Simulation summary

r2SCAN meta-GGA gives FeS6Ti3 (P-31c, trigonal) a net magnetic moment of 0.00 μB/atom. In the lab, FeS6Ti3 (phase not stated) shows a saturation moment per atom of 0.21 μB (saturation moment, per intercalated metal atom).

r²SCAN, from the optical spectrum gives C2Hf3O (C2/m, monoclinic) a plasma energy of the free electrons of 5.18 eV.

revTPSS gives AlNi2Sc (Fm-3m, cubic) a density of 5.86 g/cm³ and a states at Fermi level of 0.56 per eV per atom.

r2SCAN meta-GGA gives HgMg2Te3 (Imm2, orthorhombic) a density of 5.10 g/cm³, an energy above competing phases of 12 meV/atom and a cohesive energy of 2.55 eV/atom.

DFT (PBEsol) predicts that Be2MgTe3 (Imm2, orthorhombic) has a net magnetic moment of 0.00 μB/atom.

HSE06 hybrid DFT gives Cd2N4SiSn (Pmn21, orthorhombic) a volume of 13.5 Å³/atom.

r²SCAN+rVV10 gives As4BeCdGe2 (I-4, tetragonal) a formation energy of -0.15 eV/atom.

r²SCAN+U gives Fe4O24P7 (P-1, triclinic) a shear modulus of 42 GPa and a Young's modulus of 109 GPa.

r2SCAN meta-GGA predicts that Au3Sr7 (P63mc, hexagonal) has a volume of 38.5 Å³/atom. In the lab, it shows a volume of 38.00 Å³/atom (diffraction).

r2SCAN meta-GGA gives K2NaInAs2 (Ibam) a lattice thermal conductivity in its best direction at 300 K by the Boltzmann equation in r2SCAN of 1.81 W/(m K) and a rise in the lattice thermal conductivity in r2SCAN at 300 K with one isotope of each element of 0.17 %.

Boltzmann equation in r²SCAN+rVV10 predicts that GaAl4Sb5 (Imm2) has a share of the lattice thermal conductivity that is tunnelling between modes at 300 K by the Boltzmann equation in r2SCAN of 0.46 %, a ratio of the best direction's lattice thermal conductivity to the worst's at 300 K by the Boltzmann equation in r2SCAN of 1.28, a lattice thermal conductivity in its worst direction at 300 K by the Boltzmann equation in r2SCAN of 32.62 W/(m K), a mean width of the phonons, as a share of their frequency, in r2SCAN with dispersion forces at 300 K of 0.3 % and a mean lattice thermal conductivity at 300 K by the Boltzmann equation in r2SCAN of 37.02 W/(m K).

r²SCAN+rVV10 predicts that AgInMgSe3 (C2221, orthorhombic) has a net magnetic moment of 0.00 μB/atom.

r²SCAN+rVV10 gives a (111)-oriented surface of BrCs2O2 (C2/m, monoclinic) a surface energy of 0.25 J/m2.

r²SCAN+rVV10 gives MoTa7 (Cmmm, orthorhombic) a width of the hyperbolic range of photon energy of 0.00 eV, a chroma C* of 4, a lightness L* of 73, a redness a* of 3, a yellowness b* of -1 and a least plasma energy over polarisations of 6.64 eV.

r2SCAN meta-GGA gives a (02-21)-oriented surface of CFe3Zn (R-3m, rhombohedral) a work function of 5.07 eV.

r2SCAN meta-GGA predicts that a (010)-oriented surface of HfN5Sc5 (C2/m, monoclinic) has a work function of 2.31 eV.